{"compound": "alpha-Al₂O₃", "method": "rigid-ion Morse (force field)", "elastic stiffness c44 [GPa]": 113.8, "experiment": "C44 146 GPa (sapphire, 293 K)"}
{"compound": "sc As", "method": "DFT-PBE", "elastic stiffness c44 [GPa]": 24.17, "Poisson's ratio (Voigt–Reuss–Hill average)": 0.290, "longitudinal sound speed in the polycrystalline material [km/s]": 4.654, "polycrystalline shear wave velocity [km/s]": 2.531, "ΘD (elastic) [K]": 307.9, "experiment": "As (R-3m): Debye temperature 291 K"}
{"compound": "PdAs2O6", "space_group": "P-31m", "method": "PET-OMat-S (machine-learned potential)", "elastic stiffness c44 [GPa]": 41.68, "Poisson's ratio (Voigt–Reuss–Hill average)": 0.298, "longitudinal sound speed in the polycrystalline material [km/s]": 6.078, "polycrystalline shear wave velocity [km/s]": 3.260, "ΘD (elastic) [K]": 485.8}
{"compound": "GaInAsSb", "space_group": "P3m1", "method": "DFT (LDA)", "elastic stiffness c44 [GPa]": 23.12}
{"compound": "rhombohedral HfSiC₂", "space_group": "R3m", "method": "PET-OMAD-S (machine-learned potential)", "elastic stiffness c44 [GPa]": 21.19, "Poisson's ratio (Voigt–Reuss–Hill average)": 0.353}
{"compound": "AuAgSn2", "space_group": "P-6m2", "method": "PET-OMat-S (machine-learned potential)", "elastic stiffness c44 [GPa]": 20.31}
{"compound": "tetragonal ordered HgSe₀.₄Te₀.₆", "space_group": "I-4m2", "method": "Stillinger-Weber (force field)", "elastic stiffness c44 [GPa]": 19.25, "Poisson's ratio (Voigt–Reuss–Hill average)": 0.345, "longitudinal sound speed in the polycrystalline material [km/s]": 2.858, "polycrystalline shear wave velocity [km/s]": 1.389, "ΘD (elastic) [K]": 147.3}
{"compound": "hexagonal-diamond Ge", "method": "optB86b-vdW", "elastic stiffness c44 [GPa]": 32.97, "Poisson's ratio (Voigt–Reuss–Hill average)": 0.228, "HV (empirical estimate) [GPa]": 6.148, "longitudinal sound speed in the polycrystalline material [km/s]": 4.787, "polycrystalline shear wave velocity [km/s]": 2.841, "ΘD (elastic) [K]": 325.1, "experiment": "Ge (Fd-3m): Poisson's ratio 0.207 (isotropic average of measured elastic constants), microindentation hardness 7.644 GPa, longitudinal speed of sound 5400 m/s (low frequency), transverse speed of sound 3.1 km/s (293 K), Debye temperature 374 K"}
{"compound": "rhombohedral Bi₃As₅", "space_group": "R3m", "method": "DFT-PBEsol", "remark": "doubtful: differences from other cells or methods may come from unequal k-meshes, smearings or other settings", "elastic stiffness c44 [GPa]": 27.82, "Poisson's ratio (Voigt–Reuss–Hill average)": 0.287, "longitudinal sound speed in the polycrystalline material [km/s]": 3.211, "polycrystalline shear wave velocity [km/s]": 1.754, "ΘD (elastic) [K]": 196.1}
{"compound": "trigonal Al₂GaSb₂As", "space_group": "P3m1", "method": "PET-OMat-S (machine-learned potential)", "elastic stiffness c44 [GPa]": 26.75}
{"compound": "AlBN2", "space_group": "R3m", "method": "SevenNet-l3i5 (machine-learned potential)", "elastic stiffness c44 [GPa]": 100.4, "Poisson's ratio (Voigt–Reuss–Hill average)": 0.326, "HV (empirical estimate) [GPa]": 14.95, "longitudinal sound speed in the polycrystalline material [km/s]": 10.86, "polycrystalline shear wave velocity [km/s]": 5.511, "ΘD (elastic) [K]": 905.4}
{"compound": "Nb4BCTe2", "space_group": "P-3m1", "method": "SevenNet-0 (machine-learned potential)", "elastic stiffness c44 [GPa]": 51.57}